First-principles data

zinc oxide ZnO (F-43m), -1% (111) biaxial strain / PBE / volume: 12.2 Å³/atom; vs observed: unstrained ZnO (P63mc): volume 11.90 Å³/atom (298 K, diffraction)
KTiPCl (R3m), -4.5% uniaxial deformation along [0001], cell otherwise fixed / PBEsol / density of states within about 0.2 eV of the Fermi level: 0.485 states/eV per atom / mean Fermi velocity: 1.054 10⁵ m/s / spin polarisation near the Fermi level: 79.74 % / largest spin moment on one atom: 0.664 μB / energy relative to the unstrained cell: 12.95 meV/atom / uniaxial stress, positive in tension: -4.061 GPa